Computed values

PBEsol gives TaScCl8 (P2, No. 3) (remark: doubtful: it includes the strain energy of another functional's geometry) a ΔEf of -1.81 eV per atom.
PBE predicts that Ga9Ni3Dy2 (Cmcm, No. 63) has a lattice parameter along the a axis of 12.85 Å, a b of 7.450 Å and a c lattice constant of 9.461 Å.
r2SCAN predicts that BaH2GeO4 (I-42d) has a ΔEf of -1.99 eV per atom.
r2SCAN gives HfGeO4 (Pc, No. 7) (remark: doubtful: it includes the strain energy of another functional's geometry) a ΔEf of -2.84 eV per atom.
GFN1-xTB (tight binding) gives BP (P6_3/mmc, No. 194) ([1-100] axis strained uniaxially by -1%) a volume per atom of 15.6 Å^3/atom. Experiment gives unstrained BP (F-43m) a volume of 11.77 Å³/atom (diffraction).
r2SCAN gives ZrHfSi2O8 (I-4m2, No. 119) a volume per atom of 10.9 Å^3/atom.
vdW-DF2 gives TaScMg2 (Pmm2, No. 25) (-2% (001) biaxial strain) a calculated electronic band gap of 0.00 eV.
PBEsol predicts that TiZrHf2O8 (P2/m, No. 10) ([001] axis strained uniaxially by +1%) has a distance from Hf to its farthest first-shell neighbor of 2.085 Å and an average lateral strain of -0.383 %.
LDA predicts that TiMnPSb (P3m1, No. 156) (P = 2 GPa) has a density of states N(E) averaged over approximately EF ± 0.2 eV of 0.769 states/eV per atom, a mean magnitude of the group velocity on the Fermi surface of 2.370 10⁵ m/s, an electron spin polarization in an energy window around EF of -31.57 % and a max. atomic spin moment ms of 2.174 Bohr magnetons.
rigid-ion Morse (force field) gives B-type Gd2O3 (-3.6% (001) biaxial strain) a total energy per atom referenced to zero strain of 25.96 meV/atom and a half-trace of the in-plane stress tensor (compression negative) of -8.428 GPa.
PBEsol gives delafossite InCuO2 a C33 of 336.5 GPa, a C44 of 17.69 GPa, a Poisson's ratio (Voigt–Reuss–Hill average) of 0.375, a longitudinal sound speed in the polycrystalline material of 5.375 km s⁻¹, a transverse elastic wave velocity in the polycrystal of 2.401 km s⁻¹ and a Debye temperature ΘD from the average sound velocity of 337.2 K.
PBEsol gives LuYF6 (P2/m, No. 10) (remark: without LO-TO splitting) a highest Γ-point phonon frequency of 462 cm^-1.
HSEsol predicts that Nb2CaBaO6 (P4/mmm, No. 123) (P = 10 GPa) has a calculated electronic band gap of 0.00 eV.
PBEsol gives Y3TaO7 (Cmcm) (at 16 GPa) a volume per atom of 12.0 Å^3/atom. Measurements on Y3TaO7 (C2221) at ambient pressure find a volume of 13.17 Å³/atom (diffraction).
r2SCAN predicts that MnRb2S2 (Ibam, No. 72) (remark: not the ground state) has a volume per atom of 30.0 Å^3/atom. When MnRb2S2 (Ibam) is measured, the volume is 29.44 Å³/atom (diffraction).
PBEsol predicts that rutile-type CoF2 (at the lattice parameters of MnF2) has a magnetic moment of 0.00 Bohr magnetons per atom.